DFT results

When GaN (P63mc) is measured, the volume is 11.52 Å³/atom (diffraction). GaN [P4<sub>2</sub>/mnm, #136] was studied in MACE-MPA-0 (machine-learned potential), where its volume equals 12 Å³ per atom.

Within PET-MAD-S 1.6 (machine-learned potential), ZnSiAs<sub>2</sub> [Pna2<sub>1</sub>, #33] is found to have a volume of 22 Å³ per atom.

Mg3ZnY2Si4 [Fmmm] was studied in LDA, where its formation energy from the elements equals -0.4 eV/atom.

Within PBEsol, Al<sub>5</sub>P<sub>2</sub>As<sub>2</sub>Sb [R3m, #160] is found to have a polycrystalline shear modulus in the Voigt-Reuss-Hill approximation of 38.83 GPa, an E<sub>Hill</sub> of 98.75 GPa, a c<sub>11</sub> of 130.9 GPa, a c<sub>12</sub> of 45.63 GPa and a c<sub>13</sub> of 38.40 GPa.

NaGdSe2 [R-3m] (-0.8% biaxial strain in the (0001) plane) was studied in r2SCAN, where its net spin moment equals 1.8 μB/atom.

Within r2SCAN+D4, In<sub>6</sub>PAs<sub>2</sub>Sb<sub>3</sub> [P3m1, #156] is found to have a formation energy from the elements of -0.3 eV/atom.

Within r2SCAN, double perovskite Ba2CdWO6 is found to have a static dielectric constant of 32.

Within r2SCAN, MgRuNiAl [F-43m, #216] is found to have a density of states N(E) averaged over approximately E<sub>F</sub> ± 0.2 eV of 0.363 states/eV per atom, an average v<sub>F</sub> of 6.441 10⁵ m/s, a direction-averaged Drude plasma frequency of 5.582 eV and a directionally averaged resistivity–mean free path product of 10.59 10⁻¹⁶ Ω m².

Within SevenNet-l3i5 (machine-learned potential), TiV<sub>4</sub>W [F-43m, #216] (+2% (001) biaxial strain) is found to have a total energy per atom referenced to zero strain of 7.344 meV/atom and an average in-plane normal stress (+ tensile, − compressive) of 3.939 GPa.

CaYB<sub>2</sub>O<sub>6</sub> [R-3, #148] (lattice fixed to that of BaYB<sub>2</sub>O<sub>6</sub>) was studied in HSE06 (remark: without LO-TO splitting), where its highest-frequency Γ mode without LO–TO splitting equals 1182 cm-1.

SrBeSbH [P3m1, #156] (+3% uniaxial deformation along [0001], cell otherwise fixed) was studied in LDA, where its lowest q = 0 optical phonon frequency ν<sub>opt</sub> (minus sign if imaginary) equals 122.2 cm-1.

Within HSE06, Zr<sub>2</sub>P<sub>2</sub>O [C2/m, #12] (-3% biaxial (100) strain at constant perpendicular cell length) is found to have a computed band-gap energy of 0.0 eV.

kotulskite (PdTe) [P63/mmc] was studied in PET-OMat-S (machine-learned potential) (remark: without LO-TO splitting), where its highest-frequency Γ mode without LO–TO splitting equals 168 cm-1.

ScSbV2O8 [P2] was studied in r2SCAN, where its volume equals 19 Å³ per atom.

BeZn<sub>5</sub>Se<sub>6</sub> [P3m1, #156] was studied in r2SCAN, where its volume equals 22 Å³ per atom.

Pb2Cl5F [I4mm] was studied in PBEsol, where its formation energy from the elements equals -1.0 eV/atom.